Simulation summary

NbWHfC<sub>3</sub> (space group P3m1); HSE12s; theoretical energy band gap 0.00 eV
Al<sub>4</sub>Ga<sub>2</sub>P<sub>3</sub>Sb<sub>3</sub> (space group Pmm2); PBE0-1/3; theoretical energy band gap 2.26 eV
MgIn2ZrN4 (space group Pmm2); LAK; theoretical energy band gap 1.07 eV
ScLu<sub>3</sub>Sb<sub>4</sub> (space group Pm-3m), uniaxially strained by -1.5% along [111]; HSE06; theoretical energy band gap 0.00 eV
CrTlF<sub>6</sub> (space group R-3); HISS; theoretical energy band gap 5.28 eV
hexagonal diamond Si, +0.75% shear deformation between [11-20] and [0001]; HSE06; theoretical energy band gap 0.95 eV [experimental value: unstrained Si (4-layer polytype, P63/mmc): band gap = 1.2 eV (optical transmission)]
Al<sub>6</sub>N<sub>2</sub>P<sub>3</sub>As (space group P3m1), (0001)-plane biaxial strain: -1%; r2SCAN; theoretical energy band gap 0.00 eV
Mn3Fe7Co2Pd2 (space group P4mm); r2SCAN; theoretical energy band gap 0.00 eV
NbTaLa<sub>2</sub>O<sub>8</sub> (space group C2); PBEsol; theoretical energy band gap 3.70 eV
CuPN<sub>2</sub> (space group I-42d); DD-PBE0; theoretical energy band gap 3.19 eV
In<sub>2</sub>ScKBr<sub>6</sub> (space group R3); OFR2; theoretical energy band gap 2.43 eV
Ru<sub>3</sub>Mo<sub>2</sub> (space group I4/mmm); PBEsol; theoretical energy band gap 0.00 eV